Simulation summary

Experimentally, Ni2P (P-62m) has a volume of 11.17 Å³/atom (diffraction).
Task: estimate the r2SCAN+D3 result for Ni2P (P-62m).
Answer: volume per atom 10.7 Å³/atom

Measurements on Lu2O3 (Ia-3) find a volume of 14.04 Å³/atom (diffraction).
Q: What does AM05 give for cubic Lu2O3 (lutetium oxide) (#206)?
A: The volume per atom is 13.9 Å³/atom.

Experimentally, CoS2 (Pa-3) has a volume of 14.16 Å³/atom (295 K, diffraction).
Task: estimate the revTPSS result for pyrite cobalt disulfide.
Answer: volume per atom 13.7 Å³/atom

In experiments on YSi2 (P6/mmm), the volume is 17.71 Å³/atom (diffraction).
Q: What does HSEsol give for YSi2 (P6/mmm)?
A: The volume per atom is 18.5 Å³/atom.

When TbScO3 (Pnma) is measured, the volume is 12.39 Å³/atom (diffraction).
Task: estimate the revPBE result for orthorhombic TbScO3 (terbium scandate) (#62).
Answer: volume per atom 12.8 Å³/atom

As measured, Te (P3121) has a volume of 33.94 Å³/atom (diffraction).
Task: estimate the BLYP result for trigonal tellurium (#152).
Answer: volume per atom 46.8 Å³/atom

Experimentally, Pd3Ti (Pm-3m) has a volume of 13.94 Å³/atom (diffraction).
Q: What does r2SCANh give for D024 Pd3Ti?
A: The volume per atom is 14.6 Å³/atom.

As measured, CaMg(CO3)2 (R-3) has a volume of 10.71 Å³/atom (diffraction).
Q: What does rVV10 give for dolomite (calcium magnesium carbonate)?
A: The volume per atom is 10.8 Å³/atom.

As measured, Tl3VS4 (I-43m) has a volume of 26.41 Å³/atom (diffraction).
Q: What does DFT (PBEsol) give for cubic Tl3VS4 (thallium vanadium sulfide) (#217)?
A: The volume per atom is 25.8 Å³/atom.

When CsTmZnTe3 (Cmcm) is measured, the volume is 34.86 Å³/atom (153 K, diffraction).
Q: What does BEEF-vdW give for CsTmZnTe3 (Cmcm)?
A: The volume per atom is 37.7 Å³/atom.

Task: estimate the BEEF-vdW result for rhombohedral CsGeCl3 (R3m).
Answer: volume per atom 35.5 Å³/atom

Task: estimate the MS2 result for tetragonal BaMn2Sb2 (#139).
Answer: volume per atom 27.0 Å³/atom

In the lab, Ir2Lu (Fd-3m) shows a volume of 17.18 Å³/atom (diffraction).
Task: estimate the PET-OMATPES (a learned potential that was trained on r2SCAN), at its own relaxed structure and not DFT's result for cubic Laves phase Ir2Lu.
Answer: volume per atom 17.4 Å³/atom

Task: estimate the r2SCAN0 result for Heusler MnRu2Si (#225).
Answer: volume per atom 12.7 Å³/atom

As measured, HoNiSb (F-43m) has a volume of 20.74 Å³/atom (diffraction).
Q: What does DFT (PBE) give for half-Heusler HoNiSb?
A: The volume per atom is 21.2 Å³/atom.

As measured, CsO12Se2Ta3 (P-3m1) has a volume of 15.47 Å³/atom (293 K, diffraction).
Q: What does BLYP give for trigonal CsO12Se2Ta3 (#164)?
A: The volume per atom is 17.2 Å³/atom.

In the lab, Ba2Cl2Cu3O4 (I4/mmm) shows a volume of 19.10 Å³/atom (diffraction).
Task: estimate the BLYP result for tetragonal Ba2Cl2Cu3O4 (#139).
Answer: volume per atom 21.3 Å³/atom

Experiment gives CaMoO4 (I41/a) a volume of 12.99 Å³/atom (298 K, diffraction).
Task: estimate the revPBE result for scheelite-type CaMoO4 (I41/a).
Answer: volume per atom 14.0 Å³/atom

Q: What does DFT (PBEsol) give for orthorhombic K2PdSe10 (#55)?
A: The volume per atom is 28.2 Å³/atom.

Experimentally, LiNb3O8 (P21/c) has a volume of 11.40 Å³/atom (diffraction).
Q: What does r2SCAN+D3 give for monoclinic LiNb3O8 (lithium triniobate) (#14)?
A: The volume per atom is 11.3 Å³/atom.

In experiments on MnCO3 (R-3c), the volume is 10.29 Å³/atom (295 K, diffraction).
Q: What does DFT (PBE) give for rhodochrosite (MnCO3) (R-3c)?
A: The volume per atom is 10.6 Å³/atom.

In the lab, CoCr2O4 (Fd-3m) shows a volume of 10.34 Å³/atom (diffraction).
Q: What does B3LYP give for spinel cobalt chromite (#227)?
A: The volume per atom is 10.6 Å³/atom.

In experiments on BaO5Tm2Zn (Pnma), the volume is 13.57 Å³/atom (diffraction).
Q: What does DFT (PBEsol) give for orthorhombic BaO5Tm2Zn (#62)?
A: The volume per atom is 13.1 Å³/atom.

As measured, IrGe (Pnma) has a volume of 15.37 Å³/atom (diffraction).
Task: estimate the PET-MAD (a learned potential that was trained on r2SCAN), at its own relaxed structure and not DFT's result for IrGe (Pnma).
Answer: volume per atom 15.7 Å³/atom

Q: What does DFT (LDA) give for Heusler InPd2Zr?
A: The volume per atom is 17.0 Å³/atom.

Q: What does revPBE give for monoclinic B4C (boron carbide) (#8)?
A: The volume per atom is 7.4 Å³/atom.

As measured, Fe2SiO4 (Pnma) has a volume of 10.96 Å³/atom (296 K, diffraction).
Q: What does revPBE give for orthorhombic Fe2SiO4 (iron orthosilicate) (#62)?
A: The volume per atom is 11.3 Å³/atom.

Experiment gives Ba2B10O17 (P-1) a volume of 10.64 Å³/atom (296 K, diffraction).
Task: estimate the r2SCAN0 result for Ba2B10O17 (P-1).
Answer: volume per atom 10.6 Å³/atom

Q: What does rVV10 give for hexagonal Mo3Ni2O8 (#186)?
A: The volume per atom is 11.2 Å³/atom.

In experiments on HgSO4 (Pmn21), the volume is 12.59 Å³/atom (diffraction).
Task: estimate the r2SCAN+rVV10 result for orthorhombic HgSO4 (mercuric sulfate) (#31).
Answer: volume per atom 12.6 Å³/atom

Task: estimate the PBE+D3 result for cubic AlNbNi2 (#225).
Answer: volume per atom 13.0 Å³/atom

Experimentally, HgSe (F-43m) has a volume of 27.98 Å³/atom (diffraction).
Q: What does HSEsol give for zincblende mercury selenide (#216)?
A: The volume per atom is 28.4 Å³/atom.